Calculated properties

compound & symmetry & system & theory & remark & calculated energy band gap [eV] & expt. \\
\hline
Zr2ScRu3P3 & Amm2 & - & WC & - & 0.00 & - \\
ordered Sn$_{0.25}$Si$_{0.75}$ (11$\bar{2}$0) surface & #160 & 12.2 Å film, hydrogen-capped & HSEsol & - & 1.41 & - \\
Ga$_2$AsCl (010) surface & #31 & 8.4 Å film & r2SCAN+D3(BJ) & doubtful: the cell's symmetry or starting geometry may have kept it from a lower structure & 0.00 & - \\
AgBiAsI & R3m & (11-20) surface, 8.3 Å film & HSE06+D3(BJ) & doubtful: the cells may differ in a second way, such as a distortion that only some of them made, so their differences needn't come from the stated change & 1.07 & - \\
ScGaO3 & R3c & - & hybrid DFT (HSE06) & - & 5.70 & - \\
ordered Ta$_{0.5}$Nb$_{0.5}$C & - & (110)-oriented film, about 11 Å thick ({100} on the underlying cubic axes) & revPBE & - & 0.00 & - \\
Be$_3$Te$_2$S & #9 & - & GW (G₀W₀@PBE) & - & 2.85 & - \\
ordered Cd$_{0.5}$Hg$_{0.5}$Te (11$\bar{2}$0) surface & #160 & 4.7 Å film & hybrid DFT (HSE06) & - & 2.25 & - \\
Ga2PAs & P3m1 & - & PBE0@PBE & - & 2.30 & GaP0.5As0.5 (alloy, F-43m): band gap 2.05 eV \\
Li2PbGeS4 & I-42m & (100) surface, 16.2 Å film & HSE06@PBE & - & 2.73 & bulk Li2PbGeS4 (tetragonal, I-42m): band gap 2.41 eV \\
ordered Sc$_{0.75}$In$_{0.25}$N (11$\bar{2}$0) surface & #166 & 8.1 Å film & DFT (LDA) & - & 0.46 & - \\
ordered SnS$_{1.5}$Se$_{0.5}$ & #8 & 2D sheet, 2 layers & hybrid DFT (HSE06) & - & 1.73 & - \\
ordered Zr$_{0.5}$Ti$_{0.5}$Cl$_4$ & #3 & - & PBE+D3(BJ) & - & 2.44 & - \\
C & #227 & - & hybrid DFT (HSE06) & - & 5.28 & band gap 5.5 eV (diamond, bulk) \\
Cs$_2$SnBr$_2$I$_4$ (110) surface & #44 & 20.6 Å film & DFT (PBE) & - & 0.66 & Cs2SnBr2I4 (alloy, Fm-3m): optical gap 1.4 eV (film, UV-vis-NIR absorption edge) \\
ordered Zr$_{0.5}$Ti$_{0.5}$O$_2$ & #119 & - & DFT (r2SCAN) & - & 2.66 & Zr0.5Ti0.5O2 (alloy, Pbcn): band gap 3.65 eV (diffuse reflectance at room temperature) \\
Ga3P3H2 & R3m & sheet, 1 layer & hybrid DFT (HSE06) & - & 2.21 & - \\
PdSeS (001) surface & #14 & 11.4 Å film & DFT (PBEsol) & - & 0.00 & bulk PdSeS (alloy, Pbca): band gap 0.65 eV \\
Sb & Fm-3m & - & DFT (PBE) & - & 0.00 & Sb (amorphous): band gap 0.1 eV \\
Ga$_4$BiSb$_3$ & #107 & - & DFT (PBE) & - & 0.00 & - \\
AgTe$_2$Se & #139 & - & DFT (LDA) & - & 0.00 & - \\
Al3GaP4 & P-43m & - & PBE0@PBE & - & 2.96 & - \\
ordered RuGe$_{0.5}$Si$_{0.5}$ & #31 & - & DFT (PBEsol) & - & 0.00 & RuGe0.5Si0.5 (alloy, P213): band gap 0.2 eV (electrical transport) \\
Sn2SeTe & R-3m & (11-20) surface, 4.3 Å film & revPBE & - & 1.05 & - \\